First-principles data

Within PBE, A15 SiV3 (remark: doubtful) is found to have a DOS within ~0.4 eV of EF of 1.156 states/eV per atom. Within PBE, the (110) facet of half-Heusler CoSbTi (d_slab = 6.2 Å) is found to have an ionisation energy of 4.22 eV. The (010) surface of orthorhombic ZnSiN2 in Pna21 (12.6 Å film) was studied in PBE+D3(BJ) (remark: doubtful: it includes the strain energy of another functional's geometry), where its γ_surf equals 2.55 J/m^2. The (100) facet of B27 SiTi (d_slab = 16.3 Å) was studied in r²SCAN+rVV10, where its γ_surf equals 2.72 J/m^2. Within PET-OMat-S (machine-learned potential), a gallium atom occupying a germanium lattice site (GaGe) (4-fold site) in γ-Ge3N4 in Fd-3m, #227 (substituted fraction x = 1/12) is found to have a substitutional energy of 0.28 eV. Within r2SCAN, a gallium atom occupying a tin lattice site (GaSn) (site 2 of 2) in Ge5Si3Sn2 in R3m, #160 (with 16.7% gallium) is found to have an a of 4.041 Å, a c of 50.18 Å, an average bond length at the dopant site (4 nearest neighbors) of 2.423 Å and a volume change per atom of -1.967 %. Within PBEsol, the (100) facet of LaSiY in I4/mmm, #139 (d_slab = 6.7 Å) is found to have a WF of 3.13 eV. Within LDA, the (110) facet of C2NbTa in P4/mmm, #123 (d_slab = 4.4 Å) is found to have a WF of 3.71 eV. Within revTPSS, a neutral interstitial lithium atom (Li_i) in Ga3InO8Zn2 in R-3m, #166 (pure-element reservoirs, 28-atom supercell) (remark: doubtful: it includes the strain energy of another functional's geometry) is found to have a ΔEf of -0.23 eV. The (100) facet of rutile O2Sn (d_slab = 12.1 Å) was studied in PBE+D3(BJ), where its ionisation energy equals 8.07 eV. Experimentally, O2Sn (rutile, P42/mnm) has an ionisation energy of 8.5 eV. Within EAM (force field), CoNiPt2 in I4/mmm, #139 is found to have a K0 of 223 GPa. C2GaV in P63mc, #186 was studied in PET-MAD-S 1.6 (machine-learned potential), where its K0 equals 172 GPa. Within WC, B20 PtAl in P213 (remark: doubtful) is found to have a DOS within ~0.2 eV of EF of 0.183 states/eV per atom. Within r2SCAN, the (110) surface of Mn2CoPd in P4/mmm (8.3 Å film) is found to have a DOS within ~0.2 eV of EF of 0.414 states/eV per atom, a degree of spin polarisation around EF of -14.98 % and a max. atomic spin moment ms of 3.979 μ_B. Within r2SCAN, the (11-20) facet of alpha-GeTe in R3m, #160 (d_slab = 10.4 Å) is found to have an electron affinity of 4.17 eV. Measurements on GeTe (R3m) find an electron affinity of 4.2 eV (2e+20 carriers per cm³, from Al-Al2O3-GeTe junction, tunnelling). The (010) facet of monoclinic O6Sr2WZn (d_slab = 8.4 Å) was studied in PBE, where its ionisation energy equals 5.88 eV.